1. SnYb$_{2}$ (P6$_{3}$/mmc), neutral Sn-on-Yb antisite defect (11-fold site), 36-atom simulation cell: SCAN average DOS within approximately ±0.4 eV of the Fermi level 0.195 states/eV per atom
2. (1 0 1)-oriented ZnIr$_{3}$V$_{2}$ surface (P4/mmm), 10.7 Å slab: DFT-PBEsol γ$_{surf}$ 2.84 J/m^2
3. HfTa4C5 (I4/m), F substituting for C (next to 2 Hf and 4 Ta), 1 in 15: r²SCAN+D3(BJ)+SOC average DOS within approximately ±0.4 eV of the Fermi level 0.311 states/eV per atom
4. β-Si3N4 (P63/m), Au substituting for Si, 1 in 18: r²SCAN+rVV10 net spin magnetic moment per cell 1 μB, highest spin magnetic moment among all atomic sites 0.242 μB
5. Ca$_{3}$PBrCl$_{2}$ (P4/mmm): LAK hole effective mass (harmonic mean over directions) 0.516 m0, excess enthalpy over a mechanical mixture of Pm$\bar{3}$m Ca$_{3}$PBr$_{3}$ and Pm$\bar{3}$m Ca$_{3}$PCl$_{3}$ 5.041 meV/atom
6. (0 1 0)-oriented SnGaBa$_{2}$As surface (P2$_{1}$/m), 9.2 Å slab: DFT-HSE06 (remark: doubtful: it includes the strain energy of another functional's geometry) γ$_{surf}$ 0.67 J/m^2
7. Mg$_{2}$TeO$_{5}$ (C2/c), neutral Te vacancy, 48-atom simulation cell: DFT-HSE06 mean outward relaxation of the nearest neighbours around the defect 0.153 Å, max. displacement of host atoms 0.520 Å
8. Ba3SiCl2 (Immm), (100) surface, 4.7 Å film: HSEsol IP 2.26 eV
9. HgZnBeCdTe$_{4}$ (I$\bar{4}$): DFT-PBEsol hole effective mass (harmonic mean over directions) 0.179 m0, Voigt–Reuss–Hill shear modulus 21.07 GPa, modulus of elasticity (Hill average) 55.15 GPa, elastic stiffness c11 67.50 GPa, elastic stiffness c12 39.58 GPa, elastic stiffness c13 38.71 GPa
10. AgNi$_{2}$Sc (P4/mmm): DFT-PBEsol elastic stiffness c33 207.9 GPa, elastic stiffness c44 90.62 GPa, Poisson's ratio from the Hill-averaged bulk and shear moduli 0.310
11. (0 0 1)-oriented InAg$_{5}$Au$_{6}$ surface (Immm), 6.1 Å slab: DFT-HSE06 (remark: doubtful: it includes the strain energy of another functional's geometry) γ$_{surf}$ 0.96 J/m^2
12. Hf5Ga2C3 (C2/m): r²SCAN+SOC average DOS within approximately ±0.4 eV of the Fermi level 0.251 states/eV per atom
13. Nd$_{2}$Be$_{2}$SiO$_{7}$ (P$\bar{4}$2$_{1}$m): PBEsol+U+SOC magnetic moment 0.49 Bohr magnetons per atom; vs expt.: saturation moment per atom = 0.2033 μB (2 K, field-saturated magnetisation at 12 T)
14. Sn$_{6}$Cu$_{5}$Au (P$\bar{3}$m1), substitutional Sb impurity at the Sn site (site 2 of 3), with 16.7% antimony: DFT-r2SCAN average DOS within approximately ±0.4 eV of the Fermi level 0.343 states/eV per atom
15. (11$\bar{2}$0)-oriented CdPb$_{3}$S$_{2}$Se$_{2}$ surface (R$\bar{3}$m), 6.2 Å slab: HISS+SOC theoretical energy band gap 0.70 eV
16. BiSc$_{4}$Sb$_{2}$ (I$\bar{4}$2d), neutral Bi vacancy, 28 atoms per supercell, pure elements as reference: DFT-HSE06 (remark: doubtful: it includes the strain energy of another functional's geometry) formation enthalpy 3.30 eV
17. Ru$_{4}$CrV$_{3}$ (Im$\bar{3}$m): PBEsol+DMFT largest paramagnetic-state d-shell local moment at long times 2.515 μB, largest instantaneous d-shell magnetic moment 3.045 μB
18. Li$_{3}$Cu$_{2}$Au$_{4}$ (C2/m): r²SCAN+SOC formation energy per atom -0.33 eV/atom
19. MgCoAs (Pnma): r²SCAN+rVV10 average DOS within approximately ±0.4 eV of the Fermi level 0.580 states/eV per atom
20. ZnY$_{3}$ (P4/mmm), substitutional Cu impurity at the Zn site, 1 in every 8 substituted: DFT-HSE06 average DOS within approximately ±0.4 eV of the Fermi level 0.999 states/eV per atom
21. PtSSe (C2/m), atomically thin sheet, 1L nanosheet: DFT-r2SCAN IP 6.20 eV
22. In3Se4 (C2/m), (110) surface, 3.8 Å film: DFT-PBEsol γ$_{surf}$ 0.27 J/m^2
23. TlIO$_{3}$ (R3m), neutral I-on-Tl antisite defect, 45-atom simulation cell: AM05 net spin magnetic moment per cell 1.995 μB, highest spin magnetic moment among all atomic sites 0.894 μB
24. (0 0 1)-oriented ZrS$_{2}$ surface (Fd$\bar{3}$m), 5.1 Å slab: DFT-HSE06 theoretical direct band gap 2.332 eV
25. TaS$_{2}$ (R$\bar{3}$m): optB88-vdW average DOS within approximately ±0.4 eV of the Fermi level 0.460 states/eV per atom
26. In$_{2}$AuAg$_{3}$Ba$_{3}$ (Cm): DFT-PBEsol cell volume per atom 28.6 Å^3/atom
27. AgCo$_{2}$Rh (P3m1), substitutional Zn impurity at the Co site (next to 9 Co and 3 Rh), 1 in every 18 substituted: MACE-MPA-0 (machine-learned potential) substitutional energy -0.31 eV
28. (1 0 0)-oriented SnZnCs$_{2}$Te$_{4}$ surface (I$\bar{4}$2m), 4.5 Å slab: HSE12s+SOC theoretical energy band gap 2.17 eV
29. TaGaO$_{4}$ (Pnc2): DFT-HSE06 unit-cell parameter a 4.935 Å, b 4.637 Å, unit cell dimension c 5.578 Å
30. c-BN, substitutional Cr impurity at the B site, 1 in every 27 substituted: TASK net spin magnetic moment per cell 3 μB, highest spin magnetic moment among all atomic sites 2.705 μB
31. CuCa$_{2}$O$_{3}$ (Immm), substitutional Te impurity at the Cu site, 1 in every 5 substituted: DFT-r2SCAN (remark: doubtful) substitutional energy 1.61 eV
32. MnCrV$_{4}$ (P4/mmm): DFT-r2SCAN unit-cell parameter a 2.891 Å, unit cell dimension c 8.845 Å